Calculated properties

tetragonal TaP (I4_1md, tetragonal), ε_[001] = -1.2%, uniaxial / DFT (PBEsol) / calculated bandgap energy 0.00 eV [measured: unstrained TaP (I41md): band gap 0 eV (metallic, no gap)]
trigonal BaTaBiO6 (P312, trigonal) / HSE06 hybrid DFT / calculated bandgap energy 3.02 eV
tetragonal ScGaAl (P4/nmm, tetragonal) / HSE06 hybrid DFT / calculated bandgap energy 0.00 eV
cubic TiV3Ru4 (Im-3m, cubic) / DFT (PBEsol) / average volume per atom 13.3 Å^3/atom